First-principles data

We ran r2SCAN+rVV10 on C₁₁H₁₁F₃N₂O₃S (No. 2) and found that its zz component of the S electric-field-gradient tensor in its principal axis system is 6.14 ×10²¹ V/m², its asymmetry parameter of the electric field gradient at S is 0.63, its S quadrupolar coupling constant C_Q (absolute value) is 10.3 MHz and its highest nuclear quadrupole resonance frequency of sulfur is 5.48 MHz.
We ran r2SCAN on BaRhCuSb2 (P4/nmm) and found that its ratio of absorption cross-section to particle volume for a small sphere suspended in water at wavelengths of 400 to 700 nm is 22 μm²/μm³ and its ratio of absorption cross-section to particle volume for a small sphere suspended in water at wavelengths of 700 to 1350 nm is 6.9 μm²/μm³.
We ran HSE06 on CoTcO₅ (No. 15) and found that its calculated band gap is 2.59 eV.
We ran r2SCAN on Ca₂NiIn₈ (No. 123) and found that its C11 is 91.4 GPa, its C12 is 32.4 GPa, its C13 is 33.4 GPa, its C33 is 85.1 GPa, its C44 is 25.6 GPa and its C66 is 30.4 GPa.
When NaAgBe₂Cl₆ (No. 15) is calculated with r2SCAN, the hole effective mass m_h* at 18° from the (100) normal is 5.4 mₑ, the effective hole mass parallel to b is 20 mₑ and the m* of holes at 18° from the c-axis is 42 mₑ.
When discandium carbide (No. 166) is calculated with r2SCAN, the electron count per formula unit in the interstitial region is 0.49.
We ran r2SCAN on Fe2RhPt (Cmmm) and found that its distance between the nearest iron and platinum atoms is 2.63 Å and its distance between the nearest iron and rhodium atoms is 2.63 Å.
When Pd₃PtAu₆ (No. 11) is calculated with r2SCAN, the density of states at the Fermi level is 0.40 per eV per atom.
We ran r2SCAN on Cr₂AlSi₃ (No. 99) and found that its ε_1 at 633 nm is 20 and its imaginary part of the relative permittivity at 633 nm is 10.
When Gd₅Mo₂O₁₂ (No. 1) is calculated with r2SCAN+U, the hole eff. mass (4° from [101̄]) is 12 mₑ and the effective mass of holes at 16° to the ac-plane normal is 17 mₑ.
Experiment gives RbIO4 (I41/a) a volume of 19.04 Å³/atom (diffraction). We ran r2SCAN on RbIO4 (I41/a) and found that its V/N is 19.1 Å^3/atom.
We ran r2SCAN on CaAu₂Al₂ (No. 139) and found that its wavelength at the reflectance minimum is 530 nm and its R at the reflectance dip is 56 %.